At the MACE-MPA-0 (machine-learned potential) level, ordered WGe0.2Si1.8 in Fmm2 shows a cell volume per atom of 13.7 Å^3/atom. At the rev-vdW-DF2 level, ordered MoSe0.5Te1.5 in P3m1 shows an a-axis lattice constant of 3.476 angstrom, a c-axis lattice parameter of 13.79 angstrom, a density ρ of 7.522 g/cm³, a mean distance to the closest neighbouring atom of 2.672 angstrom, a shortest center-to-vertex distance in the Se coordination polyhedron of 2.569 angstrom and a longest Se–neighbour distance in the first coordination sphere of 2.569 angstrom. At the PBE+D3(BJ) level, B6N5P in P-6m2 shows a direction-averaged hole mass mh (harmonic mean) of 0.106 m_0. At the PBE level, CoWSi2 in P4/mmm shows a density ρ of 9.744 g/cm³, a mean distance to the closest neighbouring atom of 2.548 angstrom, an a-axis lattice constant of 4.143 angstrom, a c-axis lattice parameter of 2.968 angstrom and an average distance from the W site to its 12 nearest neighbors of 2.675 angstrom. According to PBE, ScTaS2 in P-3m1 (biaxial ε∥ = +4.5%, (11-20) plane) (remark: doubtful) has a near-Fermi-level density of states (DOS, window half-width ≈ 0.2 eV) of 0.246 states/eV per atom and an average vF of 3.155 10⁵ m/s. At the revPBE level, CoNi7Si4 in P-3m1 shows a cell volume per atom of 11.2 Å^3/atom. According to SCAN, Nb3WO8 in P2/m (biaxial ε∥ = -2%, (001) plane) has a near-Fermi-level density of states (DOS, window half-width ≈ 0.4 eV) of 0.383 states/eV per atom. At the mBJ level, Ba2SrTi2SnO9 in Cmmm (remark: doubtful) shows a direction-averaged hole mass mh (harmonic mean) of 1.540 m_0. At the GW (G₀W₀@PBE) level, SiO2 in C2221 (uniaxially strained by +2% along [001]) shows a calculated minimum direct band gap of 8.777 eV. Measurements on unstrained SiO2 (P42/mnm) find an optical gap of 8.75 eV (single crystal, 290 K, optical absorption threshold). At the MS2 level, ordered MgS0.25Se0.75 in P3m1 (remark: doubtful: it includes the strain energy of another functional's geometry) shows an enthalpy of formation of -1.42 eV per atom. At the LDA (VWN) level, SnPtS2Se2 in C2/m shows a near-Fermi-level density of states (DOS, window half-width ≈ 0.2 eV) of 0.071 states/eV per atom. According to MACE-MPA-0 (machine-learned potential), Ba2TiRuO6 in Fm-3m has a Hill shear modulus of 85.25 GPa, a Hill Young's modulus EH of 218.7 GPa, a ν_VRH of 0.283, a polycrystalline longitudinal sound velocity of 6.574 km/s, a transverse sound velocity vt of the polycrystalline aggregate of 3.617 km/s and an elastic Debye temperature θD of 507.4 K. At the LDA level, high-temperature hexagonal CsCuCl3 shows a magnetic moment per atom of 0.20 μB per atom. According to SevenNet-l3i5 (machine-learned potential), VWN2 in Pmm2 (biaxial ε∥ = +0.8%, (001) plane) has a cell volume per atom of 9.8 Å^3/atom. At the PBEsol level, SnFeGe in Ima2 ((100)-layered antiferromagnetic order) (remark: doubtful) shows a near-Fermi-level density of states (DOS, window half-width ≈ 0.4 eV) of 0.977 states/eV per atom and an energy relative to the ferromagnetically initialized state of 180.4 meV per Fe atom. According to HSE06, an isolated sheet of HfSnS2Se2 (uniaxial ΔL/L0 = +2% along the in-plane direction orthogonal to a shortest lattice vector) has a calculated minimum direct band gap of 1.224 eV.